DFT results

When a (110)-oriented PdCo3 surface (space group Pmmm, #47) (4.1-Å-thick slab) is calculated with DFT (PBEsol), the near-Fermi-level density of states (DOS, window half-width ≈ 0.2 eV) is 1.065 states/eV per atom, the DOS spin polarization near EF is -70.89 % and the maximum local spin moment is 1.881 μB. We ran DFT (PBE) on PbAl2CaSi (space group P3m1, #156) and found that its lattice parameter along the a axis is 4.345 Å, its c lattice constant is 7.485 Å, its mass per unit volume is 4.470 g cm⁻³, its average nearest-neighbour interatomic distance is 2.701 Å and its shortest interatomic distance is 2.539 Å. We ran DFT-LDA on a (100) film of Cu3Si (tricopper silicide) (~7 Å thick, outermost Cu replaced by Zn) and found that its computed VBM–CBM gap is 0.0 eV. When a (010)-oriented Ta2HfC3 surface (space group Immm, #71) (4.5-Å-thick slab) is calculated with optB88-vdW, the work function φ is 3.4 eV. When TiSn3O8 (space group P3m1) is calculated with DFT (PBEsol), the mean clamped-ion dielectric constant is 2.608. When the (0001) surface of 4H-Cu (space group P63/mmc) (6.3 Å film) is calculated with PBE+D4 (remark: doubtful), the near-Fermi-level density of states (DOS, window half-width ≈ 0.2 eV) is 0.357 states/eV per atom. We ran DFT (PBE) on a (10-10)-oriented Al2Ru4NbTi surface (space group R-3m, #166) (6.2-Å-thick slab) and found that its work function φ is 4.2 eV. When a sheet of Pb3SnS2Se2 is calculated with HSE06@PBE, the computed VBM–CBM gap is 1.9 eV. When substitutional vanadium on the molybdenum site in K2MoO4 (potassium molybdate) (space group Fd-3m, #227) (12.5% V substitution) is calculated with r2SCAN meta-GGA, the net μ_spin per cell is 1 μB and the maximum local spin moment is 0.241 μB. We ran r2SCAN meta-GGA on a (001)-oriented scheelite-type zirconium germanate surface (5.3-Å-thick slab) and found that its computed VBM–CBM gap is 4.3 eV. We ran PBE+D3(BJ) on a sheet of MoTaSe4 (space group C2/m, #12) (1-layer slab) and found that its formation enthalpy is -0.6 eV/atom. We ran r2SCAN meta-GGA on ordered BTa0.5Nb0.5O4 (space group I-4m2, #119) and found that its computed widest band gap in the vicinity of the Fermi level is 3.296 eV and its computed HOMO-LUMO energy gap ΔEHL is 3.296 eV. When PbSi5GeC5 (space group Cm, #8) is calculated with DFT (PBEsol), the cell volume per atom is 13 Å3/atom. When wurtzite GaP (space group P63mc) is calculated with DFT (PBE), the lattice parameter along the a axis is 3.881 Å, the c lattice constant is 6.395 Å, the mass per unit volume is 4.008 g cm⁻³, the average nearest-neighbour interatomic distance is 2.381 Å and the average distance from P to its 4 nearest neighbors is 2.384 Å. Measurements on GaP (P63mc) find a = 3.842, c = 6.335 Å (nanostructure, synchrotron X-ray diffraction). Measurements on GaP (zincblende, F-43m) find a density of 4.13 g/cm³ (300 K). We ran DFT (PBEsol) on Sn2ZrGeSi2N8 (space group Pm, #6) (remark: doubtful) and found that its reciprocal of the direction-averaged inverse hole effective mass is 1.284 mₑ. We ran DFT (PBEsol) on Ta2CaPbO6 (space group I-42m, #121) and found that its near-Fermi-level density of states (DOS, window half-width ≈ 0.4 eV) is 0.341 states/eV per atom.